Calculated properties

| compound | symmetry | system | functional | remark | result | experimental value |
|---|---|---|---|---|---|---|
| PbCd3S3Se | R3m | at 4 GPa | hybrid DFT (HSE06) | - | lattice parameter a 4.144 angstrom; lattice parameter c 43.16 angstrom; density 5.586 g/cm3; mean nearest-neighbor separation 2.548 angstrom; shortest Cd–neighbor distance in the first coordination shell 2.503 angstrom; longest Cd bond length in the first coordination shell 2.589 angstrom | - |
| MoZr5 | No. 65 | at a pressure of 16 GPa | DFT (r2SCAN) | - | lattice parameter a 4.815 angstrom; lattice constant b 14.69 angstrom; lattice parameter c 3.265 angstrom; density 7.937 g/cm3; mean nearest-neighbor separation 2.811 angstrom; average distance from the Zr site to its 14 nearest neighbors 3.140 angstrom | - |
| Ni5Mo | No. 189 | at a pressure of 10 GPa | DFT (r2SCAN) | - | lattice parameter a 4.312 angstrom; lattice parameter c 4.018 angstrom; density 9.995 g/cm3; mean nearest-neighbor separation 2.458 angstrom; shortest Mo–neighbor distance in the first coordination shell 2.490 angstrom; longest Mo bond length in the first coordination shell 2.499 angstrom | - |
| Cr2GaNaO8 | No. 12 | ε_biax = +2.4% in the (100) plane | hybrid DFT (HSE06) | - | lattice parameter a 8.448 angstrom; lattice constant b 5.578 angstrom; lattice parameter c 7.120 angstrom; density 3.215 g/cm3; mean nearest-neighbor separation 1.718 angstrom; shortest Ga–neighbor distance in the first coordination shell 1.957 angstrom | - |
| SnMg6SiNF | No. 216 | -1.6% strain applied along the [111] axis | DFT (r2SCAN) | - | lattice parameter a 8.664 angstrom; density 3.327 g/cm3; mean nearest-neighbor separation 2.290 angstrom; shortest Mg–neighbor distance in the first coordination shell 2.083 angstrom; longest Mg bond length in the first coordination shell 2.255 angstrom; average transverse strain 0.377 % | - |
| CuScBaSe3 | No. 63 | - | DFT (r2SCAN) | - | lattice parameter a 4.065 angstrom; lattice constant b 13.93 angstrom; lattice parameter c 10.25 angstrom; density 5.523 g/cm3; mean nearest-neighbor separation 2.616 angstrom; shortest Sc–neighbor distance in the first coordination shell 2.723 angstrom | - |
| Bi2AlGa | No. 25 | ε_biax = -3% in the (001) plane | DFT (r2SCAN) | - | lattice parameter a 4.374 angstrom; lattice constant b 4.374 angstrom; lattice parameter c 19.52 angstrom; density 6.868 g/cm3; mean nearest-neighbor separation 2.724 angstrom; shortest Ga–neighbor distance in the first coordination shell 2.721 angstrom | - |
| carbon disulfide | No. 62 | at a pressure of 2 GPa | HSE06+D3 | - | lattice parameter a 8.300 angstrom; lattice constant b 6.202 angstrom; lattice parameter c 5.373 angstrom; density 1.829 g/cm3; mean nearest-neighbor separation 1.539 angstrom; shortest S–neighbor distance in the first coordination shell 1.539 angstrom | CS2 (phase not stated) at ambient pressure: density 1.5539 g/cm³ (157.5 K) |
| BTe3O3F15 | P63/m | +1.5% biaxial strain in the (0001) plane | HSE06+D3 | - | lattice parameter a 9.304 angstrom; lattice parameter c 9.026 angstrom; density 3.566 g/cm3; mean nearest-neighbor separation 1.747 angstrom; shortest Te–neighbor distance in the first coordination shell 1.830 angstrom; longest Te bond length in the first coordination shell 1.879 angstrom | unstrained BTe3O3F15 (P63/m): a = 9.218, c = 9.207 Å (diffraction) |
| dhcp aluminum | - | ε_biax = +2.25% in the (0001) plane | DFT (r2SCAN) | - | lattice parameter a 2.881 angstrom; lattice parameter c 9.117 angstrom; density 2.734 g/cm3; mean nearest-neighbor separation 2.822 angstrom; shortest Al–neighbor distance in the first coordination shell 2.822 angstrom; longest Al bond length in the first coordination shell 2.881 angstrom | unstrained Al (fcc, Fm-3m): density 2.7 g/cm³ |
| Ag5ZrLu4 | No. 123 | - | DFT (r2SCAN) | - | lattice parameter a 3.507 angstrom; lattice parameter c 17.65 angstrom; density 10.18 g/cm3; mean nearest-neighbor separation 3.035 angstrom; shortest Zr–neighbor distance in the first coordination shell 3.001 angstrom; longest Zr bond length in the first coordination shell 3.001 angstrom | - |
| MoNb6 | No. 12 | - | DFT (r2SCAN) | - | lattice parameter a 10.38 angstrom; lattice constant b 3.266 angstrom; lattice parameter c 7.353 angstrom; density 8.800 g/cm3; mean nearest-neighbor separation 2.794 angstrom; conventional unit cell angle β 98.35 degrees | - |
| NaSeO2F | No. 11 | - | hybrid DFT (HSE06) | - | lattice parameter a 3.756 angstrom; lattice constant b 5.840 angstrom; lattice parameter c 7.089 angstrom; density 3.272 g/cm3; mean nearest-neighbor separation 1.836 angstrom; conventional unit cell angle β 93.21 degrees | - |
| Cr2IrSbO8 | No. 65 | +1.5% strain applied along the [001] axis | DFT (r2SCAN) | doubtful | lattice parameter a 6.343 angstrom; lattice constant b 6.420 angstrom; lattice parameter c 6.233 angstrom; density 7.144 g/cm3; mean nearest-neighbor separation 1.954 angstrom; shortest Cr–neighbor distance in the first coordination shell 1.952 angstrom | - |
| ZnPtC4N4 | No. 132 | at a pressure of 3 GPa | DFT (r2SCAN) | - | lattice parameter a 4.837 angstrom; lattice parameter c 14.58 angstrom; density 3.547 g/cm3; mean nearest-neighbor separation 1.314 angstrom; average distance from the Pt site to its 4 nearest neighbors 1.952 angstrom | ZnPtC4N4 (P42/mcm) at ambient pressure: a = 5.359, c = 13.455 Å (single crystal, 291 K, single-crystal X-ray diffraction) |
| dicobalt boride | No. 140 | - | DFT-PBEsol | - | lattice parameter a 4.901 angstrom; lattice parameter c 4.174 angstrom; density 8.523 g/cm3; mean nearest-neighbor separation 2.098 angstrom; shortest B–neighbor distance in the first coordination shell 2.087 angstrom; longest B bond length in the first coordination shell 2.104 angstrom | a = 5.015, c = 4.22 Å (tetragonal), density 8100 kg/m³ |
| Al5Cu2AgNi2 | No. 12 | ε_biax = -1.2% in the (010) plane | DFT (r2SCAN) | - | lattice parameter a 11.96 angstrom; lattice constant b 4.067 angstrom; lattice parameter c 6.732 angstrom; density 5.898 g/cm3; mean nearest-neighbor separation 2.426 angstrom; shortest Ni–neighbor distance in the first coordination shell 2.357 angstrom | - |
| Ni8Y2SiGe | No. 71 | ε_biax = +1% in the (001) plane | DFT (r2SCAN) | - | lattice parameter a 5.069 angstrom; lattice constant b 7.968 angstrom; lattice parameter c 8.137 angstrom; density 7.559 g/cm3; mean nearest-neighbor separation 2.433 angstrom; shortest Ni–neighbor distance in the first coordination shell 2.360 angstrom | - |
| SnTi2 | No. 194 | - | DFT-PBEsol | - | lattice parameter a 4.692 angstrom; lattice parameter c 5.568 angstrom; density 6.708 g/cm3; mean nearest-neighbor separation 2.734 angstrom | a = 4.65 Å (hP6) |
| Mn4FeNi3 | Pmmm | - | DFT-PBEsol | - | lattice parameter a 2.909 angstrom; lattice constant b 3.986 angstrom; lattice parameter c 7.970 angstrom; density 8.117 g/cm3; mean nearest-neighbor separation 2.453 angstrom | - |
| Zn6MgSe5Te2 | No. 160 | ε_biax = -0.8% in the (0001) plane | DFT (r2SCAN) | - | lattice parameter a 4.088 angstrom; lattice parameter c 71.44 angstrom; density 5.140 g/cm3; mean nearest-neighbor separation 2.494 angstrom; shortest Te–neighbor distance in the first coordination shell 2.572 angstrom; longest Te bond length in the first coordination shell 2.674 angstrom | - |
| La3Se4 | No. 166 | - | r²SCAN+rVV10 | - | lattice parameter a 4.385 angstrom; lattice parameter c 39.67 angstrom; density 5.524 g/cm3; mean nearest-neighbor separation 2.962 angstrom | - |
| TiWAl10 | P312 | - | DFT-PBEsol | - | lattice parameter a 4.902 angstrom; lattice parameter c 8.957 angstrom; density 4.468 g/cm3; mean nearest-neighbor separation 2.758 angstrom; shortest Ti–neighbor distance in the first coordination shell 2.790 angstrom; longest Ti bond length in the first coordination shell 2.830 angstrom | - |
| Zr12AlGaO2 | R-3 | +1.5% biaxial strain in the (0001) plane | DFT (r2SCAN) | - | lattice parameter a 8.603 angstrom; lattice parameter c 15.08 angstrom; density 6.305 g/cm3; mean nearest-neighbor separation 2.386 angstrom; shortest O–neighbor distance in the first coordination shell 2.283 angstrom; longest O bond length in the first coordination shell 2.286 angstrom | - |